Calculated properties

We ran LDA on CsBrF (space group I4/mmm) (remark: without LO-TO splitting) and found that its top zone-centre optical mode is 298 cm⁻¹.

We ran SevenNet-l3i5 (machine-learned potential) on the bismuth ruthenium aluminum oxide Bi₂RuAlO₆ (space group P4/mmm) (remark: without LO-TO splitting) and found that its top zone-centre optical mode is 772 cm⁻¹.

When the platinum palladium silicide PtPdSi₂ (space group P2₁/m) is calculated with PBEsol (remark: without LO-TO splitting), the top zone-centre optical mode is 394 cm⁻¹.

We ran PBEsol on cubic Laves phase Au₂Na ((001) plane strained biaxially by -1.5%, remaining dimensions unchanged) (remark: without LO-TO splitting) and found that its top zone-centre optical mode is 242 cm⁻¹.

When Ni3Cu3Al2 (space group P-4m2) is calculated with PBEsol (remark: without LO-TO splitting), the top zone-centre optical mode is 330 cm⁻¹.

When wurtzite GaAs (space group P6₃mc) is calculated with PBE (remark: without LO-TO splitting), the top zone-centre optical mode is 253 cm⁻¹. Measurements on GaAs (P63mc) find a highest zone-centre phonon of 267 cm⁻¹ (nanostructure, Raman scattering at room temperature).

We ran LDA on the indium gallium nitride InGaN₂ (space group P4̄m2) (remark: without LO-TO splitting) and found that its top zone-centre optical mode is 627 cm⁻¹.

We ran MACE-MPA-0 (machine-learned potential) on Li2MgNb2O7 (space group I4/mmm) (remark: without LO-TO splitting) and found that its top zone-centre optical mode is 808 cm⁻¹.